compound, space group, functional, remark, formation energy [eV atom⁻¹], lab value
ordered Cs1.5Rb0.5O, #166, SevenNet-l3i5+D3(BJ) (machine-learned potential), -, -1.08, -
zinc silicon nitride, #14, PET-MAD-S 1.6 (machine-learned potential), -, -0.91, -
ZrSiC2, #160, LDA, doubtful: it includes the strain energy of another functional's geometry, 0.05, -
NaAuF4, I4/mcm, PBEsol, -, -1.76, -
Cd6SSe2Te3, #8, PBE, -, -0.52, -
VTi4N5, #71, r2SCAN, -, -1.82, -
silver indium telluride, #160, PBE, -, -0.23, "AgInTe2 (I-42d): formation enthalpy = -115 kJ/mol, or -0.298 eV per atom (at 298 K, by electromotive force measurements)"
MoNb2Si6, #21, r2SCAN, -, -0.49, -
ordered Mg0.5Cd0.25Zn0.25O, #6, WC, doubtful: it includes the strain energy of another functional's geometry, -1.93, -
hexaindium heptasulfide, #11, r2SCAN, doubtful: it includes the strain energy of another functional's geometry, -0.72, -
Li2VAlO4, Pmmn, PBEsol, -, -2.40, -
ordered In0.5Al0.5N, #160, MACE-MPA-0 (machine-learned potential), -, -0.60, -
Hf3ZrO8, Immm, PBE, -, -3.51, -
AlAu2Mg, #194, PBE+D3, doubtful: it includes the strain energy of another functional's geometry, -0.57, -
TaNbTiVSe8, P-1, PET-OMat-S (machine-learned potential), -, -0.72, -
tetragonal CaTiO3, I4/mcm, rSCAN, doubtful: it includes the strain energy of another functional's geometry, -3.47, CaTiO3 (Pnma): formation enthalpy = -3.4422 eV/atom (298 K)